crystal & symmetry & method & calculated band gap [eV] & experimental value \\
\hline
Al2Ni6C & Fm-3m & r2SCAN & 0.00 & - \\
WCu2O4 & I41/amd & r2SCAN+U+rVV10 & 2.09 & WCu2O4 (P1): band gap 1.97 eV (powder, diffuse reflectance) \\
alpha-PbO2-type MgF2 & - & HSE06 & 9.66 & MgF2 (P42/mnm): band gap 12.0 eV \\
Cu32CaSr15O32 & P-4m2 & B3LYP & 3.73 & - \\
K4Rb6Cs4Si4Te3F24 & R-3m & HSE06 & 2.95 & - \\
antiperovskite Ca3PN & Pnma & HSE06 & 2.09 & - \\
SiO2 & I-42d & r2SCAN & 6.55 & SiO2 (phase not stated): band gap 9.0 eV (indirect) \\
ThSr2Ge4O12 & P4/nbm & HSE06 & 5.23 & - \\
NaGeN & P63mc & r2SCAN & 2.10 & - \\
KHf2V3O12 & R-3c & r2SCAN & 3.35 & - \\
W3S11 & P21/m & HSE06 & 0.71 & - \\
ZnGeN2 & Pmc21 & r2SCAN & 1.76 & ZnGeN2 (Pna21): band gap 3.2 eV (powder, diffuse reflectance at room temperature) \\
NiMo13S26 & R3 & HSE06+D3 & 1.11 & - \\
Mo11Hf3Y68La2O144 & P1 & r2SCAN & 2.23 & - \\
Ir4Ti3Hf & I4/mmm & r2SCAN & 0.00 & - \\
Co3TlS5 & C2/m & HSE06 & 0.79 & - \\
PdK2Se2 & Immm & HSE06 & 1.65 & - \\
Al10Ni9Ca & P3m1 & r2SCAN & 0.00 & - \\
VNb3O10 & P21/c & HSE06 & 3.10 & - \\
Ra2P2S6 & R-3m & r2SCAN+rVV10 & 2.64 & - \\
Be2LiBO4 & Pnma & an optimally tuned hybrid & 11.30 & - \\
SnTlSbO6 & P312 & evGW0 & 2.12 & - \\
orthorhombic SnZnN2 & Pna21 & r2SCAN+rVV10 & 0.52 & - \\
GaIn14Ag16GdSe16S16 & P1 & HSE06 & 1.37 & - \\